[HSE06] NaBTiO4 (I-4), Cd_Na defect, 1/5 substitution: theoretical width of the largest electronic gap close to E_F = 3.636 eV, theoretical E_gap (HOMO-LUMO) = 1.169 eV, total magnetic moment per cell = 1 μ_B, maximum local spin moment = 0.342 μ_B
[r²SCANh] Ba2LaTaO6 (C2/m): theoretical width of the largest electronic gap close to E_F = 4.925 eV, theoretical E_gap (HOMO-LUMO) = 4.925 eV
[HSE06] Nb2Tl5S4Cl9 (Immm), Sn_Tl defect (6-fold site), 1/10 substitution: theoretical width of the largest electronic gap close to E_F = 2.378 eV, theoretical E_gap (HOMO-LUMO) = 0.000 eV
[r²SCAN+D3(BJ)-ATM] In2S3 (Pbam): theoretical width of the largest electronic gap close to E_F = 1.666 eV, theoretical E_gap (HOMO-LUMO) = 1.666 eV; vs experiment: In2S3 (beta, tetragonal, I41/amd): band gap = 2.0 eV (single crystal, optical absorption)
[MS-B86bl] zinc-blende magnesium selenide (F-43m), Ag_Mg defect, 1/27 substitution: theoretical width of the largest electronic gap close to E_F = 2.732 eV, theoretical E_gap (HOMO-LUMO) = 0.000 eV; vs experiment: undoped MgSe (zinc blende, F-43m): band gap = 4.05 eV (300 K)
[B1WC] copper(II) metasilicate (P21/m), Ni_Cu defect, 1/6 substitution (remark: not the ground state; doubtful: the run may have ended in a false, metastable or unconverged electronic or spin state): theoretical width of the largest electronic gap close to E_F = 2.801 eV, theoretical E_gap (HOMO-LUMO) = 2.801 eV, total magnetic moment per cell = 5 μ_B, maximum local spin moment = 0.713 μ_B; vs experiment: undoped CuSiO3 (dehydrated dioptase, R-3): band gap = 3.52 eV (powder, 300 K, UV-VIS reflectance)
[r2SCAN] majindeite (Mg2Mo3O8), Sr_Mg defect (4-fold site), 1/4 substitution (remark: doubtful: this method may have relaxed the cell to another structure than the given one): theoretical width of the largest electronic gap close to E_F = 0.821 eV, theoretical E_gap (HOMO-LUMO) = 0.821 eV
[HSE06] β′-molybdic anhydride (P21/c), Au_Mo defect (6-fold site), 1/8 substitution: theoretical width of the largest electronic gap close to E_F = 1.960 eV, theoretical E_gap (HOMO-LUMO) = 1.960 eV, total magnetic moment per cell = 1 μ_B, maximum local spin moment = 0.866 μ_B; vs experiment: undoped MoO3 (α, orthorhombic, Pnma): optical gap = 3.1 eV (powder, 298 K, approximate, UV-Vis diffuse reflectance)
[HSE06] InAl5P4As2 (Pm): theoretical width of the largest electronic gap close to E_F = 2.116 eV, theoretical E_gap (HOMO-LUMO) = 2.116 eV
[HSE06+D3(BJ)] ZrCl2I2 (P2/c), Va_I^0 defect, 30 atoms per supercell (remark: doubtful): theoretical width of the largest electronic gap close to E_F = 1.535 eV
[HSE06] Bi2Fe4SO8 (Pm), dopants on nearby sites (remark: not the ground state): theoretical width of the largest electronic gap close to E_F = 1.774 eV, theoretical E_gap (HOMO-LUMO) = 1.774 eV, total magnetic moment per cell = 32 μ_B, maximum local spin moment = 4.216 μ_B
[HSE06] stannite copper zinc tin sulphide: theoretical width of the largest electronic gap close to E_F = 1.198 eV, theoretical E_gap (HOMO-LUMO) = 1.198 eV
[HSE06] Cs2Sr2AsSb (P4mm), Cs_Sr^0 defect, 24 atoms per supercell (remark: doubtful: the k-mesh, or the interpolation on it, may be too coarse): theoretical width of the largest electronic gap close to E_F = 0.995 eV
[r2SCAN] Si6CGe5 (C2), B_Si defect (site 2 of 3), 1/24 substitution: theoretical width of the largest electronic gap close to E_F = 0.294 eV, theoretical E_gap (HOMO-LUMO) = 0.000 eV
[HISS] Mg2InSbN4 (Pmn21), Na_Mg defect, 1/16 substitution (remark: doubtful): theoretical width of the largest electronic gap close to E_F = 2.163 eV
[HSE06] Cd4Hg2S5Te (C222), neutral Te-on-S antisite (site 1 of 3), 24-atom cell: theoretical width of the largest electronic gap close to E_F = 1.116 eV, theoretical E_gap (HOMO-LUMO) = 1.116 eV
[r²SCANh] In3GaTeS3 (Pm): theoretical width of the largest electronic gap close to E_F = 1.889 eV, theoretical E_gap (HOMO-LUMO) = 1.889 eV
[r²SCAN+D4] Sr5Se4Te (I4/m), Sb_Se defect, 1/16 substitution: theoretical width of the largest electronic gap close to E_F = 1.392 eV, theoretical E_gap (HOMO-LUMO) = 0.425 eV
[HSE06] fergusonite yttrium orthoniobate: theoretical width of the largest electronic gap close to E_F = 5.215 eV, theoretical E_gap (HOMO-LUMO) = 5.215 eV; vs experiment: band gap = 4.55 eV (monoclinic fergusonite, powder, UV-vis diffuse reflectance)
[HSE06] MgZn7O8 (Cm), Va_Zn^0 defect (site 1 of 7), 32 atoms per supercell: theoretical width of the largest electronic gap close to E_F = 1.881 eV, theoretical E_gap (HOMO-LUMO) = 0.390 eV, total magnetic moment per cell = 2 μ_B, maximum local spin moment = 0.521 μ_B
[HSE06] MgCdZn2S4 (I-42m): theoretical width of the largest electronic gap close to E_F = 3.176 eV, theoretical E_gap (HOMO-LUMO) = 3.176 eV
[DD-RSH-CAM] Sn3PtS6Se2 (P3m1), Pt_S^0 defect (site 2 of 6), 36 atoms per supercell: theoretical width of the largest electronic gap close to E_F = 1.586 eV, theoretical E_gap (HOMO-LUMO) = 1.586 eV
[HSE06+D3(BJ)] Al2In13Ga9Se24 (P31m), dopants on nearby sites: theoretical width of the largest electronic gap close to E_F = 1.319 eV, theoretical E_gap (HOMO-LUMO) = 1.319 eV
[HSE06] Al15SiP12As4 (Imm2): theoretical width of the largest electronic gap close to E_F = 1.929 eV, theoretical E_gap (HOMO-LUMO) = 0.000 eV
[r2SCAN] Cs2InF5 (P4/mmm): theoretical width of the largest electronic gap close to E_F = 5.926 eV, theoretical E_gap (HOMO-LUMO) = 5.926 eV
[r²SCAN+D3(BJ)] CsRbAg2HfSe4 (P2), Va_Ag^0 defect (site 1 of 2), 36 atoms per supercell: theoretical width of the largest electronic gap close to E_F = 2.350 eV, theoretical E_gap (HOMO-LUMO) = 0.000 eV
[LDA] K2Sb2SeTe3 (P1), H_i^0 defect, 32 atoms per supercell: theoretical width of the largest electronic gap close to E_F = 0.681 eV, theoretical E_gap (HOMO-LUMO) = 0.000 eV
[HSE06] Fr2HCl (R-3m), neutral Cl vacancy, 28-atom cell: theoretical width of the largest electronic gap close to E_F = 2.611 eV, theoretical E_gap (HOMO-LUMO) = 0.533 eV, total magnetic moment per cell = 1 μ_B, maximum local spin moment = 0.017 μ_B
[DD-r²SCANH] minium (trilead tetraoxide), Mn_Pb defect (3-fold site), 1/12 substitution (remark: doubtful: the moment doesn't fit the electron count, so bands are partly filled on this k-mesh): theoretical width of the largest electronic gap close to E_F = 1.969 eV, theoretical E_gap (HOMO-LUMO) = 0.000 eV, total magnetic moment per cell = 4 μ_B, maximum local spin moment = 3.696 μ_B; vs experiment: undoped Pb3O4 (red lead, P42/mbc): band gap = 2.14 eV
[r²SCAN+rVV10] Cs2FeNiC6N6 (Fm-3m), Va_N^0 defect, 32 atoms per supercell: theoretical width of the largest electronic gap close to E_F = 2.025 eV, theoretical E_gap (HOMO-LUMO) = 0.000 eV
[HSE06] BaGa2B2O7 (Cmcm): theoretical width of the largest electronic gap close to E_F = 5.991 eV, theoretical E_gap (HOMO-LUMO) = 5.991 eV
[r2SCAN] Ga5As3Sb2 (Cm), Te substituting for Sb, 1 in 6: theoretical width of the largest electronic gap close to E_F = 0.261 eV, theoretical E_gap (HOMO-LUMO) = 0.000 eV; vs experiment: GaAs0.6Sb0.4 (alloy, F-43m): band gap = 0.95 eV (298 K, E0 transition; flash-evaporated films and bulk samples, optical measurement)